DFT results

Calculations on Cr1 O6 Sr2 Ti1 [P4/mmm, No. 123] with PBE yield a cell volume per atom of 11.8 Å³ per atom. Calculations on C1 N5 Ti6 [P2/m, No. 10] ([010] axis strained uniaxially by -3%) with PBEsol yield a cell volume per atom of 9.3 Å³ per atom. With PET-OMAD-S (machine-learned potential), we obtain for Ga1 Mg1 O4 Sc1 [R3m, No. 160] (-1.6% (0001) biaxial strain) a cell volume per atom of 11.1 Å³ per atom. Calculations on tetragonal caesium superoxide [I4/mmm, No. 139] (+2% (001) biaxial strain) with r²SCAN yield a cell volume per atom of 23.9 Å³ per atom. Experimentally, unstrained CsO2 (I4/mmm) has a volume of 24.55 Å³/atom (diffraction). Calculations on Fe3 Ni4 Pd4 Pt1 [Pmm2, No. 25] with PBE yield a cell volume per atom of 13.2 Å³ per atom. Calculations on MgCdZn3Te5 [R3m] with PBE+D4 yield a cell volume per atom of 30.6 Å³ per atom. Calculations on Ag1 F3 Zn1 [Pnma, No. 62] with PBEsol yield a cell volume per atom of 12.4 Å³ per atom. In the lab, Ag1 F3 Zn1 (Pm-3m) shows a volume of 11.77 Å³/atom (diffraction). With SevenNet-l3i5 (machine-learned potential), we obtain for Al2 N4 Sc1 Y1 [Pmm2, No. 25] (-3% (001) biaxial strain) a cell volume per atom of 10.5 Å³ per atom. Calculations on Mg2Cd3S4Se [Imm2] with PBEsol yield a cell volume per atom of 19.4 Å³ per atom. Calculations on Ag3 Au1 In3 Sb1 [Pmm2, No. 25] with PET-OMAD-S (machine-learned potential) yield a cell volume per atom of 21.0 Å³ per atom. With PBEsol+SOC, we obtain for ZrO2 [P42/nmc] a cell volume per atom of 11.1 Å³ per atom. As measured, it has a volume of 11.13 Å³/atom (diffraction). Calculations on Ag5 Au4 Sn3 [P3m1, No. 156] with PET-OMat-S (machine-learned potential) yield a cell volume per atom of 19.8 Å³ per atom. With r²SCAN, we obtain for fcc tantalum metal a cell volume per atom of 18.7 Å³ per atom. Experiment gives Ta (P-421m) a volume of 18.44 Å³/atom (295 K, diffraction). With PBE, we obtain for 2H-copper indium oxide (at p = 8 GPa) a cell volume per atom of 13.3 Å³ per atom. In experiments on CuInO2 (R-3m) at ambient pressure, the volume is 13.60 Å³/atom (diffraction). Calculations on orthorhombic tridymite (silicon dioxide) [C222_1, No. 20] with PBE yield a cell volume per atom of 15.7 Å³ per atom. In experiments on SiO2 (C2221), the volume is 15.08 Å³/atom (diffraction). Calculations on Ti3C2Ge [P63/mmc] (-2.4% biaxial strain in the (0001) plane) with PBE yield a cell volume per atom of 12.0 Å³ per atom. With PBEsol, we obtain for Bi1 Na2 Sb1 Sc1 [P4/nmm, No. 129] (at p = 1.5 GPa) a cell volume per atom of 28.5 Å³ per atom. With SevenNet-0 (machine-learned potential), we obtain for Co1 Fe2 Ni1 [Cm, No. 8] (at p = 2.5 GPa) a cell volume per atom of 10.8 Å³ per atom. With PBEsol, we obtain for Cd2 Hg1 Se3 [I-4m2, No. 119] a cell volume per atom of 28.4 Å³ per atom. With WC, we obtain for Ag1 Sn1 [P6_3/mmc, No. 194] a cell volume per atom of 22.5 Å³ per atom. Calculations on Mo2SSe3 [P3m1] with PBE+D3(BJ) yield a cell volume per atom of 19.1 Å³ per atom. Calculations on tetragonal lead titanium oxide [P4mm, No. 99] (-2% (001) biaxial strain) with r²SCAN yield a cell volume per atom of 13.4 Å³ per atom. In the lab, unstrained PbTiO3 (P4mm) shows a volume of 12.68 Å³/atom (298 K, diffraction). Calculations on Ge2 Pb1 Si1 [Pmm2, No. 25] ([100] axis strained uniaxially by +1.5%) with rev-vdW-DF2 yield a cell volume per atom of 27.4 Å³ per atom. With r²SCAN, we obtain for α-aluminium a cell volume per atom of 15.9 Å³ per atom. When Al (Fm-3m) is measured, the volume is 16.41 Å³/atom (diffraction).